{"compound": "HfTiS3Se", "space_group": "P3m1, #156", "method": "MS2", "remark": "doubtful: it includes the strain energy of another functional's geometry", "ΔHf [eV/atom]": -1.46}
{"compound": "Ga2Se2Te", "space_group": "I4_1md, #109", "system": "+1% uniaxial strain along [001]", "measured": "unstrained Ga2Se2Te (I41md): volume = 28.26 Å³/atom (diffraction)", "method": "HSE06 hybrid DFT", "V/N [Å³ per atom]": 29.7}
{"compound": "Pd5Sr", "space_group": "P6/mmm, #191", "measured": "volume = 18.37 Å³/atom (diffraction)", "method": "r2SCAN meta-GGA", "V/N [Å³ per atom]": 18.6}
{"compound": "NaMgLa2", "space_group": "Pmm2", "method": "r2SCAN+SOC", "V/N [Å³ per atom]": 32.8}
{"compound": "Hf4TaW3Si4", "space_group": "I-42m", "system": "-2.25% biaxial strain in the (001) plane, other dimensions held", "method": "DFT (PBEsol)", "minimum optical phonon frequency ω_min at the Γ point (imaginary modes negative) [cm-1]": -34.11}
{"compound": "AlRb2H5", "space_group": "P4/mmm, #123", "method": "HSE12", "calculated energy gap [eV]": 3.54}
{"compound": "InTi2", "space_group": "Cmcm, #63", "system": "-1.5% biaxial strain in the (001) plane", "method": "DFT (PBEsol)", "density of states within about 0.2 eV of the Fermi energy [states/eV per atom]": 0.988, "ΔE vs. the undeformed cell [meV atom⁻¹]": 6.539, "average in-plane normal stress (+ tensile, − compressive) [GPa]": -4.104}
{"compound": "Ag2SrSiS4", "space_group": "I222, #23", "method": "optB88-vdW", "hole eff. mass (directional harmonic avg.) [m_e]": 0.428}
{"compound": "Mo2NbTa3", "space_group": "P4/mmm, #123", "method": "HSE06 hybrid DFT", "density of states within about 0.2 eV of the Fermi energy [states/eV per atom]": 0.798}
{"compound": "Al5In2As4P3", "space_group": "R3m, #160", "system": "+0.5% biaxial strain in the (0001) plane", "method": "PET-OMAD-S (machine-learned potential)", "ΔE vs. the undeformed cell [meV atom⁻¹]": 0.537, "average in-plane normal stress (+ tensile, − compressive) [GPa]": 0.726}
{"compound": "Rh3BaGe2", "space_group": "P6/mmm, #191", "method": "WC", "remark": "doubtful: the k-mesh, or the interpolation on it, may be too coarse", "density of states within about 0.2 eV of the Fermi energy [states/eV per atom]": 0.279}
{"compound": "potassium dichloroargentate(I)", "space_group": "R-3m, #166", "method": "PET-OMat-S (machine-learned potential)", "V/N [Å³ per atom]": 39.3}
{"compound": "Zn3Si", "space_group": "P6_3/mmc, #194", "system": "on the lattice of Cu3Si", "method": "r2SCAN-L", "calculated energy gap [eV]": 0.00}
{"compound": "TiNbSiGe3", "space_group": "C2, #5", "method": "r2SCAN meta-GGA", "electron-phonon interaction constant lambda": 0.292, "electron mean free path (EMFP) at 300 K [nm]": 12.27}
{"compound": "TiNH", "space_group": "F-43m, #216", "system": "on the lattice of ZrNH", "method": "PET-OMAD-S (machine-learned potential)", "minimum optical phonon frequency ω_min at the Γ point (imaginary modes negative) [cm-1]": -96.33}
{"compound": "Sn3S2Se4", "space_group": "P3m1", "system": "-0.5% uniaxial strain along [0001]", "method": "DD-RSH-CAM", "calculated minimum direct band gap [eV]": 1.864}
{"compound": "CuMg3Zn2", "space_group": "Amm2", "system": "on the lattice of AgMg3Zn2", "method": "PET-OMat-S (machine-learned potential)", "minimum optical phonon frequency ω_min at the Γ point (imaginary modes negative) [cm-1]": 66.12}
{"compound": "ZnCd3S4", "space_group": "P-4m2, #115", "method": "DFT (PBEsol)", "ΔHf [eV/atom]": -0.66}
{"compound": "CuLi2RbSe2", "space_group": "I4mm, #107", "method": "PET-MAD-S 1.6 (machine-learned potential)", "stiffness matrix element C11 [GPa]": 41.80, "stiffness matrix element C12 [GPa]": 9.66, "stiffness matrix element C13 [GPa]": 20.56, "stiffness matrix element C33 [GPa]": 53.78, "stiffness matrix element C44 [GPa]": -2.28}
{"compound": "zinc-blende SiGe", "space_group": "F-43m", "system": "+2.25% uniaxial strain along [110], other dimensions held", "method": "Tersoff (force field)", "minimum optical phonon frequency ω_min at the Γ point (imaginary modes negative) [cm-1]": 425.2}
{"compound": "Zn3CdSe3Te", "space_group": "Pmm2, #25", "system": "+2.4% uniaxial strain along [010]", "method": "LDA+U", "calculated energy gap [eV]": 0.68}
{"compound": "AlZr4Mg3", "space_group": "P4/mmm, #123", "method": "mBEEF", "density of states within about 0.2 eV of the Fermi energy [states/eV per atom]": 0.661}
{"compound": "Al2Ga3AsSb4", "space_group": "R3m, #160", "system": "-2.4% uniaxial strain along [0001], other dimensions held", "method": "r2SCAN meta-GGA", "average nearest-neighbor distance [Å]": 2.578, "shortest As–X distance (X in the first shell) [Å]": 2.428, "maximum distance from As to its first-shell neighbors [Å]": 2.568}
{"compound": "RhAuZr", "space_group": "I4mm, #107", "method": "DFT-LDA", "ΔHf [eV/atom]": -0.69}